Computed values

## tetragonal MoGe (P4/nmm, No. 129)
hybrid DFT (HSE06) results
calculated band gap: 0.00 eV

## tetragonal Sr3CaHg2Ge2 (P-4m2, No. 115)
hybrid DFT (HSE06) results
volume: 29.0 Å³ per atom

## hexagonal AgCuAl2O4 (P-6m2, No. 187)
r2SCAN+rVV10 results
remark: doubtful
hole mass (harmonic mean over directions): 6.452 m_e

## orthorhombic WIn2AsO8 (Cmmm, No. 65)
MS1 results
volume: 12.0 Å³ per atom

## trigonal Ga2PAs (P3m1, No. 156), +1.12% shear strain between [11-20] and [1-100]
DFT (r2SCAN) results
remark: without LO-TO splitting
top optical phonon: 380 cm⁻¹

## monoclinic BaSr3Zn4In4 (Pm, No. 6)
DFT (r2SCAN) results
density of states within about 0.4 eV of the Fermi level: 0.505 states/eV per atom
highest zone-centre vibration of the computed cell: 153.5 cm⁻¹
energy of mixing from BaZnIn and SrZnIn in the C2/m structure: 4.921 meV/atom

## trigonal WMo2O8 (P-3m1, No. 164), +1.5% biaxial strain in the (0001) plane
vdW-DF-cx results
remark: doubtful: it relaxed to a cell whose proportions differ from the given one's by over 8%
density of states within about 0.4 eV of the Fermi level: 0.319 states/eV per atom
energy relative to the unstrained cell: 2.134 meV/atom
mean in-plane stress, positive in tension: 1.504 GPa

## monoclinic Sc2CuAgSe4 (Cm, No. 8)
PET-OMat-S+D3(BJ) (machine-learned potential) results
energy of formation: -1.07 eV per atom

## orthorhombic TiCrSn2O8 (Immm, No. 71)
DFT (r2SCAN) results
lowest optical phonon at the zone centre (negative if imaginary): 69.38 cm⁻¹

## monoclinic CdPbSe2 (C2/m, No. 12)
DFT (r2SCAN) results
longitudinal speed of sound in a polycrystal: 3.468 km/s
transverse speed of sound in a polycrystal: 1.830 km/s
elastic Debye temperature: 205.1 K

## tetragonal silver(I,III) oxide
DFT (PBEsol) results
remark: without LO-TO splitting
top optical phonon: 553 cm⁻¹

## Zn3Al3Sb2AsSe3 (Cm)
DFT (PBEsol) results
volume: 24.7 Å³ per atom

## Hg4SSeTe2 (I-42m)
Stillinger-Weber (force field) results
bulk modulus: 49 GPa

## MnSi (Pm-3m)
DFT (LDA) results
elastic constant C44: 148.4 GPa
Poisson's ratio (Hill average): 0.289
longitudinal speed of sound in a polycrystal: 8.056 km/s
transverse speed of sound in a polycrystal: 4.386 km/s
elastic Debye temperature: 668.7 K
lab value: MnSi (phase not stated): Debye temperature 660 K (from elastic constants, calculated from measured elastic constants)

## trigonal CoAuCu (P3m1, No. 156), +1% biaxial strain in the (11-20) plane
MACE-MPA-0 (machine-learned potential) results
remark: without LO-TO splitting
top optical phonon: 212 cm⁻¹

## trigonal zinc oxide (P3m1, No. 156)
PBEsol+SOC results
calculated smallest direct gap: 0.596 eV
lab value: ZnO (P63mc): band gap 3.2 eV (bulk)

## tetragonal NbCu2Al3 (P4/mmm, No. 123)
DFT (PBEsol) results
volume: 14.0 Å³ per atom

## CV2 (P-3m1)
GFN1-xTB (tight binding) results
volume: 10.8 Å³ per atom
lab value: CV2 (Pbcn): volume 10.99 Å³/atom (diffraction)

## triclinic Cu2ZnGeTe2Se2 (P1, No. 1)
vdW-DF-C09 results
energy of formation: -0.12 eV per atom

## Zr6ZnAg (Pm-3)
DFT (PBEsol) results
volume: 20.2 Å³ per atom

## NaCdP (P63/mmc)
r2SCAN50 results
calculated smallest direct gap: 3.332 eV

## Fe3Si (Fm-3m), -3.6% uniaxial strain along [110], other dimensions held
DFT (r2SCAN) results
lowest optical phonon at the zone centre (negative if imaginary): 255.0 cm⁻¹

## SrAg4Zn (P-6m2)
DFT (LDA) results
remark: doubtful
density of states within about 0.4 eV of the Fermi level: 0.377 states/eV per atom

## w-BN (P63mc), -1.5% uniaxial strain along [11-20]
DFT (r2SCAN) results
lattice constant a: 2.541 Å
lattice constant c: 4.215 Å
density: 3.528 g/cm³
mean distance to the nearest neighbour: 1.549 Å
shortest distance from N to its first shell of neighbours: 1.549 Å
longest distance from N to its first shell of neighbours: 1.578 Å
lab value: unstrained BN (wurtzite (B4), P63mc): a = 2.55, c = 4.215 Å (X-ray powder diffraction); unstrained BN (wurtzite, P63mc): density 3.49 g/cm³ (calculated from X-ray data)

## PtS2Cl2 (C2/m)
LAK results
remark: doubtful
mean electron mass: 0.44 electron masses

## CuInAl3GaO8 (R3m)
DFT (r2SCAN) results
density: 5.352 g/cm³
mean distance to the nearest neighbour: 1.933 Å
lattice constant a: 5.803 Å
lattice constant c: 14.59 Å
mean distance from Al to its 6 nearest neighbours: 1.924 Å
mean distance from Ga to its 6 nearest neighbours: 1.998 Å

## B2Sc3N5 (R3m)
MACE-MPA-0 (machine-learned potential) results
energy of formation: -0.86 eV per atom

## trigonal Pt2In2Sn (P-3m1, No. 164)
DFT (r2SCAN) results
resistivity times mean free path, ρλ (along c): 29.49 10⁻¹⁶ Ω m²

## tetragonal Al2PN (P4/mmm, No. 123)
DFT (r2SCAN) results
density: 3.309 g/cm³
mean distance to the nearest neighbour: 2.300 Å
mean distance from N to its 6 nearest neighbours: 2.316 Å
mean distance from P to its 6 nearest neighbours: 2.316 Å

## rhombohedral Mg2CdZn2Se5 (R3m, No. 160), +1% biaxial strain in the (0001) plane
PET-OMat-S (machine-learned potential) results
volume: 26.5 Å³ per atom

## cubic strontium lutetium oxide (Fd-3m, No. 227)
DD-RSH-CAM results
calculated band gap: 6.55 eV

## orthorhombic MnIr2 (Cmmm, No. 65), +3.6% uniaxial strain along [010]
DFT (LDA) results
remark: doubtful
energy relative to the unstrained cell: 20.71 meV/atom
uniaxial stress, positive in tension: 12.92 GPa